Simulation summary

AgCu2Sn [F-43m, cubic]; PW91; cell volume per atom 16.5 Å3/atom
Cd2SSe [P3m1, trigonal]; revPBE+D3(BJ); cell volume per atom 26.8 Å3/atom
PbHgSe2 [Cm]; rev-vdW-DF2; cell volume per atom 28.9 Å3/atom
Rb6SbPTe8 [Amm2, orthorhombic]; DFT-PBE; cell volume per atom 44.7 Å3/atom
In3AuP4 [Pmmm]; DFT-PBEsol; cell volume per atom 20.3 Å3/atom
Ba2AuGaBr8 [P4mm, tetragonal]; PBE+D3(BJ); cell volume per atom 32.0 Å3/atom
CdHgSTe [P3m1], +2.4% uniaxial strain along [0001]; MACE-MPA-0 (machine-learned potential); cell volume per atom 32.0 Å3/atom
rock-salt zirconium carbide [Fm-3m, cubic]; DFT-PBE; cell volume per atom 13.0 Å3/atom; vs lab value: volume = 12.98 Å³/atom (298 K, diffraction)
Pt2Ag2AlAs [P4mm, tetragonal]; DFT-PBEsol; cell volume per atom 16.9 Å3/atom
indium(I) chloride [Cmcm, orthorhombic]; DFT-PBEsol; cell volume per atom 27.6 Å3/atom; vs lab value: InCl (P213): volume = 29.56 Å³/atom (diffraction)
NaSbTe2 [P3m1]; BLYP; cell volume per atom 43.9 Å3/atom
Ti3C2Si [P63/mmc]; DFT (LDA); cell volume per atom 11.5 Å3/atom; vs lab value: volume = 11.96 Å³/atom (diffraction)
GeSi2N4 [Pm, monoclinic], +1.5% biaxial strain in the (001) plane; DFT-PBEsol; cell volume per atom 11.3 Å3/atom
La2Ta2O9 [C2/m, monoclinic]; MACE-MPA-0 (machine-learned potential); cell volume per atom 15.1 Å3/atom
Ir2AlSi2 [P-3m1, trigonal]; DFT-PBEsol; cell volume per atom 14.6 Å3/atom
AuTaO4 [P2/c, monoclinic]; DFT-PBE; cell volume per atom 12.9 Å3/atom
NaLiP2F12 [R-3m, rhombohedral]; PET-MAD-S 1.6 (machine-learned potential); cell volume per atom 13.2 Å3/atom
LaYAl2O6 [R32, rhombohedral], -1% uniaxial strain along [0001]; DFT-PBE; cell volume per atom 10.7 Å3/atom
Ba2SbTaO6 [P4/mmm, tetragonal], at 8 GPa; PET-OMAD-S (machine-learned potential); cell volume per atom 14.0 Å3/atom
In3GaPAs3 [Pm, monoclinic]; SCAN; cell volume per atom 26.1 Å3/atom
magnesium germanium nitride [R-3m, rhombohedral], +0.8% uniaxial strain along [0001]; DFT-PBE; cell volume per atom 9.8 Å3/atom
La2MoFePb2 [P-4m2]; DFT-PBE; cell volume per atom 26.6 Å3/atom
Sr2TiPbO6 [P4/mmm, tetragonal]; MACE-MPA-0 (machine-learned potential); cell volume per atom 14.0 Å3/atom
LiCr2InF8 [I422, tetragonal], -1.2% biaxial strain in the (001) plane; CHGNet 0.3.0 (machine-learned potential); cell volume per atom 12.2 Å3/atom
Al3NPAs [P3m1, trigonal], -1% biaxial strain in the (0001) plane; DFT-PBE; cell volume per atom 17.7 Å3/atom
NbPtS2Se2 [P2/m, monoclinic]; PBE+D3(BJ); cell volume per atom 20.4 Å3/atom
B2NAs [P3m1, trigonal]; rev-vdW-DF2; cell volume per atom 12.1 Å3/atom
Cd4HgS5 [P3m1, trigonal], -1.6% uniaxial strain along [0001]; PET-OMAD-S (machine-learned potential); cell volume per atom 24.7 Å3/atom
VFeSb [F-43m]; DFT-PBEsol; cell volume per atom 15.8 Å3/atom
Cu2InAlS4 [I-4, tetragonal]; DFT-PBEsol; cell volume per atom 19.3 Å3/atom
GaAl3O6 [Cm, monoclinic], -1.5% biaxial strain in the (001) plane; PET-MAD-S 1.6 (machine-learned potential); cell volume per atom 9.5 Å3/atom
RuPd2NiSi4 [Pm, monoclinic]; DFT-PBE; cell volume per atom 14.0 Å3/atom